DFT results

Ga2SnGeS6 [#43] by RPBE → volume 27.3 Å³/atom [measured: volume 23.79 Å³/atom (298 K, diffraction)]
tetragonal KO2 [I4/mmm] by optB88-vdW → volume 16.5 Å³/atom [measured: volume 18.16 Å³/atom (diffraction)]
delta-NbN by PBEsol → volume 10.5 Å³/atom [measured: volume 10.52 Å³/atom (diffraction)]
cubic Laves phase LuAl2 [#227] by PBEsol → volume 18.9 Å³/atom
scheelite LiGdF4 by HSE06+D3 → volume 12.2 Å³/atom
AlB2-type UB2 by RPBE → volume 11.2 Å³/atom [measured: volume 11.28 Å³/atom (diffraction)]
honeycomb Li2IrO3 by vdW-DF3-opt2 → volume 9.1 Å³/atom
B2 TlBr by r2SCAN+D3 → volume 31.1 Å³/atom [measured: volume 31.52 Å³/atom (diffraction)]